## monoclinic Pt5Cu (space group C2/m), (110) surface, t_film = 10.7 Å
vdW-DF3-opt1 results
work function: 5.47 eV

## Ta5W4Al (space group P4/mmm), (101) surface, 9.6 Å film
GAM results
work function: 3.85 eV

## Ta3W5 (space group P4/mmm), (110) surface, 6.8 Å film
r2SCAN results
work function: 4.84 eV

## HgZn4SSe4 (space group R3m)
HSE06 results
calculated widest gap near the Fermi level: 1.212 eV
calculated gap between filled and empty levels: 1.212 eV

## tetragonal SrMg2Rh2 (space group P4/mbm), (100) surface, t_film = 3.9 Å
LDA results
work function: 3.24 eV

## monoclinic IrIn (space group C2/m), (010) surface, t_film = 6.7 Å
r2SCAN results
calculated band gap: 0.00 eV

## orthorhombic Ni4Cu3Al (space group Pmm2), Sn_Al center, substitution level 1/4
r²SCAN+rVV10+SOC results
density of states within about 0.4 eV of the Fermi level: 0.790 states/eV per atom

## Zr6ZnSb2 (space group P-62m)
MACE-MPA-0 (machine-learned potential) results
energy of formation: -0.51 eV/atom

## ilmenite-type magnesium metagermanate, Ru_Ge center, 25% Ru-doped
BLYP results
net spin moment of the cell: 2 μB
largest spin moment on one atom: 1.382 μB

## scheelite-type lutetium vanadate (space group I4_1/a)
HISS results
calculated smallest direct gap: 5.066 eV
experiment: LuVO4 (I41/amd): band gap 3.76 eV (optical absorption)

## rhombohedral Ir3NiB3 (space group R-3)
r2SCAN results
density of states within about 0.4 eV of the Fermi level: 0.345 states/eV per atom

## tetragonal ScHf2Pt9 (space group P4/mmm)
PBEsol results
remark: doubtful
density of states within about 0.4 eV of the Fermi level: 0.370 states/eV per atom

## monoclinic Pt6PdNi8 (space group C2/m), neutral V_Pt center (site 2 of 2), 30-atom cell, chemical potentials of the pure elements
HSE06 results
remark: doubtful: it includes the strain energy of another functional's geometry
defect formation energy: 1.01 eV

## cubic WAl12 (space group Im-3), Pb_Al center, substitution level 1/24
HSE06 results
remark: doubtful
substitution energy: 1.25 eV

## monoclinic Ga2AlAsTe3 (space group Cm), (010) surface, t_film = 6.1 Å
HSE06 results
surface energy: 0.41 J/m2

## tetragonal HfZrN2O (space group I4mm), (100) surface, t_film = 4.0 Å
LDA results
electron affinity: 2.11 eV

## monoclinic PbCd2SeTe2 (space group Cm), (010) surface, t_film = 9.0 Å
HSE06 results
calculated smallest direct gap: 2.122 eV

## monoclinic Zr4AsSe3S2 (space group C2/m)
PBEsol results
density of states within about 0.4 eV of the Fermi level: 0.386 states/eV per atom
energy of mixing from Zr4AsSe5 and Zr4AsS5 in the C2/m structure: -3.682 meV/atom

## Ti3Au5 (space group P4/mmm), (110) surface, 7.2 Å film
HSE06 results
remark: doubtful: it includes the strain energy of another functional's geometry
surface energy: 1.26 J/m2

## Fe9AlGa2 (space group P-3m1)
r²SCAN+rVV10 results
energy of formation: -0.15 eV/atom

## monoclinic MgIrO4 (space group P2_1/c), (001) surface, t_film = 10.0 Å
LDA results
remark: doubtful: it includes the strain energy of another functional's geometry
surface energy: 1.77 J/m2

## tetragonal HfZr2Pd (space group P4/mmm), neutral V_Hf center, 32-atom cell, chemical potentials of the pure elements
PET-OMat-S (machine-learned potential) results
defect formation energy: 2.67 eV

## NaH (space group Fm-3m)
LDA results
bulk modulus: 28 GPa
experiment: bulk modulus 19 GPa (NaCl)

## monoclinic IrCuO3 (space group C2/m)
r2SCAN results
mean distance from O to its 3 nearest neighbours: 1.980 Å